DFT results

Task: estimate the vdW-DF2 result for In5AlP5Sb (P3m1) (+1% uniaxial strain along [1-100]).
Answer: volume 29.1 Å³ per atom

Task: estimate the PET-OMAD-S (machine-learned potential) result for BiCo2MgO6 (R3) (-1% (0001) biaxial strain).
Answer: volume 9.9 Å³ per atom

Task: estimate the r²SCAN+SOC result for ordered Mg0.5Zn0.5Pd (Fm-3m).
Answer: volume 14.7 Å³ per atom

Task: estimate the r²SCAN+D3(BJ) result for SrBi2S4 (R-3m).
Answer: volume 26.5 Å³ per atom

Task: estimate the r²SCAN+rVV10 result for Sr4ZnCdGe4O2S12 (P-4).
Answer: volume 23.3 Å³ per atom

Q: What does TM give for GaNb4Te8 (F-43m)?
A: The volume is 26.4 Å³ per atom.

Q: What does HISS give for Pt2Cu2Ga (R-3m)?
A: The volume is 13.9 Å³ per atom.

Q: What does PET-OMat-S (machine-learned potential) give for AgAu4Sn3Sr2 (P-4m2)?
A: The volume is 25.4 Å³ per atom.

Task: estimate the DFT-PBEsol result for PPd2SnSr (I4mm) (-2.4% (001) biaxial strain).
Answer: volume 19.7 Å³ per atom

Q: What does DFT-HSE06 give for tantalum phosphide (Fm-3m)?
A: The volume is 15.8 Å³ per atom.

Q: What does DFT-r2SCAN give for Pt3Si (Pm-3m)?
A: The volume is 14.6 Å³ per atom.

Q: What does rev-vdW-DF2 give for Al2B3N3P2 (R3m)?
A: The volume is 10.3 Å³ per atom.

Q: What does rVV10 give for C10H14FeN4O12 (P-1)?
A: The volume is 8.9 Å³ per atom.
Experimentally, C10H14FeN4O12 (P-1) has a volume of 9.23 Å³/atom (292 K, diffraction).

Q: What does PET-OMat-S (machine-learned potential) give for Mn3FeAl4 (P4/mmm) (-3% uniaxial strain along [001]) (remark: doubtful: it relaxed to a cell whose proportions differ from the given one's by over 8%)?
A: The volume is 12.8 Å³ per atom.

Q: What does DFT-PBEsol give for BaSrZrTiO6 (F-43m)?
A: The volume is 13.2 Å³ per atom.

Q: What does MACE-MPA-0+D3(BJ) (machine-learned potential) give for magnesium metagermanate (P2_1/m)?
A: The volume is 12.3 Å³ per atom.
In experiments on MgGeO3 (C2/c), the volume is 10.88 Å³/atom (293 K, diffraction).

Task: estimate the EAM (force field) result for Ag2Al3Cu3Ni2 (Cm) (pressurized to 9 GPa) (remark: doubtful: this method may have relaxed the cell to another structure than the given one).
Answer: volume 13.8 Å³ per atom

Q: What does PET-OMat-S (machine-learned potential) give for FeSb2O6 (P42/mnm)?
A: The volume is 11.9 Å³ per atom.

Task: estimate the rev-vdW-DF2 result for Hf3Se4Te2 (C2/m) (at 1.5 GPa).
Answer: volume 25.6 Å³ per atom

Task: estimate the DFT-PBEsol result for Ba2Se3SiTe (P2_1/m).
Answer: volume 30.8 Å³ per atom

Task: estimate the HSE06+D3 result for MgSn2O3 (C2/m).
Answer: volume 16.8 Å³ per atom

Task: estimate the CHGNet 0.3.0 (machine-learned potential) result for PbPd7 (Fm-3m) (pressurized to 8 GPa).
Answer: volume 15.5 Å³ per atom

Task: estimate the MACE-MPA-0+D3(BJ) (machine-learned potential) result for Rb2O8IBr (I-4m2).
Answer: volume 20.2 Å³ per atom

Task: estimate the rev-vdW-DF2 result for As2STe2 (P2/m).
Answer: volume 25.6 Å³ per atom